First-principles data

* intermetallic Mg4Sc4CoNi in Cmmm, No. 65: MACE-MPA-0 (machine-learned potential) transverse speed of sound in a polycrystal 2.992 km/s, elastic Debye temperature 363.5 K
* KSrRhH6 in F-43m, +1% biaxial strain in the (110) plane: r²SCAN+D3(BJ)-ATM volume 12.8 Å³/atom
* sodium silver strontium sulfide (NaAg3Sr2S4) in Cm, No. 8: r²SCAN formation energy -1.24 eV/atom
* TlScLi2S2Se2 in P1, No. 1: PBEsol formation energy -1.05 eV/atom
* AlSbO4 in P2/c, No. 13, at the lattice parameters of AlVO4: r²SCAN (remark: without LO-TO splitting) highest zone-center phonon frequency 920 cm-1
* c-Hf3N4: HSE06 theoretical band gap 1.95 eV; vs observed: band gap = 2.05 eV (soft X-ray absorption and emission spectroscopy)
* In2Ga2SbAs3 in R3m: r²SCAN+D4 volume 26.8 Å³/atom
* Zr6Sn2O in P-3m1: LDA density of states within about 0.2 eV of the Fermi level 0.912 states/eV per atom
* titanium zinc silicide (TiZn2Si) in P4/mmm, No. 123, (001) plane strained biaxially by -1%: HSEsol lowest optical phonon at the zone centre (negative if imaginary) 162.5 cm⁻¹
* layered NbLiO2, -2% strain applied along the [11-20] axis: PBEsol volume 9.3 Å³/atom; vs observed: unstrained NbLiO2 (P63/mmc): volume = 9.66 Å³/atom (diffraction)
* NiAs-type MgSe, (0001) plane strained biaxially by +0.75%: r²SCAN lowest optical phonon at the zone centre (negative if imaginary) 124.5 cm⁻¹, mean lattice thermal conductivity at 300 K 4.447 W/(m K), lattice thermal conductivity across the c axis at 300 K 3.894 W/(m K), lattice thermal conductivity along the c axis at 300 K 5.554 W/(m K), mean lattice thermal conductivity at 300 K with a single isotope of each element 4.583 W/(m K)
* Zn3Pb2S2Se3 in R3m, No. 160: PBEsol (remark: without LO-TO splitting) highest zone-center phonon frequency 278 cm-1